Within r²SCAN, Zr3Sn (#63) is found to have a volume of 22.3 Å³/atom. Experiment gives Zr3Sn (Pm-3n) a volume of 22.31 Å³/atom (diffraction).
β-HfMo2O8 (#15) was studied in MACE-MPA-0 (machine-learned potential), where its volume equals 13.6 Å³/atom.
Within MACE-MPA-0 (machine-learned potential), Mg2Zn4Se5Te (Cm) is found to have a volume of 25.9 Å³/atom.
Within PET-MAD-S 1.6 (machine-learned potential), SrPb2SnTe4 (#123) is found to have a volume of 35.0 Å³/atom.
Within r²SCAN, MnCo4In3 (#12) is found to have a volume of 14.3 Å³/atom.
Ru3PtZn (C2/c) was studied in r²SCAN, where its volume equals 13.8 Å³/atom.
Rb2SrSnTe4 (I-42m) was studied in PBEsol, where its volume equals 37.4 Å³/atom.
CuAg3TiTe4 (#23) was studied in PBEsol, where its volume equals 26.6 Å³/atom.
Within r²SCAN, Pd4Mn5PtNi4 (Amm2) (remark: not the ground state) is found to have a volume of 13.8 Å³/atom.
Within HSE06, CdSbO3 (#146) is found to have a volume of 13.6 Å³/atom.
Within SevenNet-0 (machine-learned potential), LuAlH6 (Fm-3m) is found to have a volume of 13.4 Å³/atom.
Within SevenNet-0 (machine-learned potential), Ga2AlBAs4 (R3m) is found to have a volume of 20.9 Å³/atom.